Simulation summary

[GGA-PBE] aluminum nitride (AlN), (10-10) film, about 8 Å thick: electron affinity = 3.05 eV
[r²SCAN] InAlPBi (space group Pm), Se_Bi (next to 1 Al and 3 In), 1 in 8: a = 6.194 angstrom, unit-cell parameter b = 4.213 angstrom, cell length c = 8.570 angstrom, average distance from the dopant site to its 4 nearest neighbors = 2.714 angstrom, volume change per atom = -1.879 %
[optB86b-vdW] galena (lead sulphide), (110)-oriented surface, 18.8 Å film (remark: doubtful: it includes the strain energy of another functional's geometry): specific surface energy = 0.64 J m⁻²
[PBE+D3(BJ)] InGa3Se4 (space group P1): V/N = 23.8 Å³ per atom
[revPBE] HgZnTe2 (space group R3m) (remark: doubtful: the gap is so narrow that the bands may be crossed or inverted): theoretical Eg (direct) = 0.085 eV
[revPBE] TiRuO4(010) surface (space group Cmmm), 10.0 Å film: theoretical band gap = 0.00 eV
[GGA-PBE] strontium (Sr) (space group Im-3m): bulk modulus K = 12 GPa; vs expt.: Sr (Fm-3m): bulk modulus = 12 GPa
[PBE+D3(BJ)] Ga2Al2Se3S (space group P3m1), P_Se (site 5 of 6), 1 in 18: theoretical widest gap in the density of states around EF = 0.517 eV, theoretical E_gap (HOMO-LUMO) = 0.000 eV